Computed values

| Crystal | Symmetry | System | Method | Remark | Result | observed |
|---|---|---|---|---|---|---|
| calcium orthovanadate | C2/m | - | LDA | - | atomic volume 12.3 A^3/atom | - |
| La3Mg2Sn | Cmmm | - | r2SCAN | - | D(E) averaged from about 0.2 eV below to about 0.2 eV above EF 0.918 states/eV per atom; polarization-averaged intraband plasma energy 2.750 eV; (ρλ)_avg over directions 20.41 10⁻¹⁶ Ω m² | - |
| ordered AlSb0.5As0.5 | P-4m2 | 1/1 SL | HLE17 | - | effective mass of electrons 0.14 mₑ | - |
| Al2Ni3Ta | P4/mmm | - | revTPSS | - | E_form -0.51 eV per atom | - |
| H4Hf2SSe3 | Cm | - | r²SCAN+D3(BJ)-ATM | doubtful: the cell and its end members may not have kept one structure | alloy formation enthalpy from the C2/m parent compounds HfH2Se2 and HfH2S2 0.436 meV atom⁻¹ | - |
| CoNiPt2 | P2/m | (001) biaxial strain, ε = -1.2% | LDA | - | atomic volume 12.6 A^3/atom | - |
| GeO6SnZr | Cm | - | BEEF-vdW | - | mh* (harmonic average over directions) 3.991 mₑ | - |
| HfTi2S3 | P-62c | - | PET-OMAD-S (machine-learned potential) | - | shear sound speed (polycrystalline) 3.903 km/s; θD from elastic constants 518.6 K | - |
| B4NbZr | Pmmm | 1/1 SL | r2SCAN | - | average distance d_avg from Nb to the 12 nearest atoms 2.487 angstrom | - |
| AgAuZn4Zr6 | I4/mmm | - | PBEsol | doubtful: the cells may differ in a second way, such as a distortion that only some of them made, so their differences needn't come from the stated change | mean distance to the closest neighbouring atom 2.883 angstrom | - |
| InGa3PSb2As | Pmm2 | -1% uniaxial strain along [001] | HSE06 | without LO-TO splitting | highest Γ-point phonon frequency 318 cm-1 | - |
| ordered Sn0.5Ge0.5 | P-3m1 | - | vdW-DF3-opt1 | - | D(E) averaged from about 0.2 eV below to about 0.2 eV above EF 0.234 states/eV per atom; mean magnitude of the group velocity on the Fermi surface 4.396 10⁵ m/s | - |
| CrB-type niobium monoboride | Cmcm | - | r2SCAN | - | maximum first-shell bond length around boron 1.884 angstrom | - |
| Si3Ti2 | Fdd2 | - | vdW-DF-cx | doubtful: it includes the strain energy of another functional's geometry | E_form -0.56 eV per atom | - |
| Y4HfZrP6 | Cmmm | - | HSE06 | - | theoretical band gap Eg 0.00 eV | - |
| Mg2Cd2Se2TeS | P1 | - | r2SCAN | - | a 6.087 angstrom; unit cell dimension b 6.090 angstrom; c-axis length 7.431 angstrom; crystallographic density Dx 4.358 g cm⁻³; mean distance to the closest neighbouring atom 2.562 angstrom | - |
| Al9HfNbTa | Fmm2 | - | r2SCAN | - | resistivity ρ at 300 K 23.1 micro-ohm cm | - |
| Li2SiTe4Zn | I-42m | - | PBEsol | - | effective mass of electrons 0.23 mₑ | - |
| AgF4La | P4/mmm | - | PET-OMAD-S (machine-learned potential) | - | c44 88.12 GPa; polycrystalline Poisson's ratio ν (Hill average) 0.247; polycrystalline longitudinal elastic wave velocity vl 7.263 km/s; shear sound speed (polycrystalline) 4.209 km/s; θD from elastic constants 555.5 K | - |
| La2PtSi3 | C2 | - | r2SCAN | - | a 6.032 angstrom; unit cell dimension b 14.41 angstrom; c-axis length 4.210 angstrom; crystallographic density Dx 7.058 g cm⁻³; mean distance to the closest neighbouring atom 2.658 angstrom; average distance d_avg from Pt to the 3 nearest atoms 2.441 angstrom | - |
| Co2P2Sr | P3221 | - | PBE0-1/3 | - | theoretical minimum vertical band gap 1.764 eV | - |
| InAl3As3N | Pm | - | PBEsol | without LO-TO splitting | highest Γ-point phonon frequency 616 cm-1 | - |
| MgSeTe4Zn4 | R3m | - | PET-OMat-S (machine-learned potential) | without LO-TO splitting | highest Γ-point phonon frequency 285 cm-1 | - |
| FeNi3 | P4/mmm | - | r2SCAN | not the ground state; doubtful | atomic volume 10.8 A^3/atom | FeNi3 (Pm-3m): volume = 11.14 Å³/atom (diffraction) |
| CsCa2InCl6 | R3 | - | PBEsol | - | theoretical band gap Eg 3.84 eV | - |
| ordered Al0.25In0.75Se | Pm-3m | - | PBEsol | - | compression modulus 62 GPa | - |
| Al2AsGa2N2Sb | Pmm2 | - | SCAN | doubtful: it includes the strain energy of another functional's geometry | alloy formation enthalpy from the Pmm2 parent compounds Al4N2AsSb and Ga4N2AsSb -63.67 meV atom⁻¹ | - |
| AlN3ScY | P3m1 | - | r2SCAN | - | effective mass of electrons 0.31 mₑ | - |
| ordered Ta5Mo0.5W0.5 | C2/m | (001) biaxial strain, ε = -1.5% | r2SCAN | - | atomic volume 17.4 A^3/atom | - |
| NaLiCuPS4 | I-4 | +0.8% biaxial strain in the (001) plane | PBEsol | - | total (electronic + ionic) dielectric constant 9.4 | - |
| CN3Zr4 | Pm | - | PBEsol | - | compression modulus 202 GPa | - |
| In2Sb | P63/mmc | - | r²SCAN+SOC | - | theoretical band gap Eg 0.00 eV | - |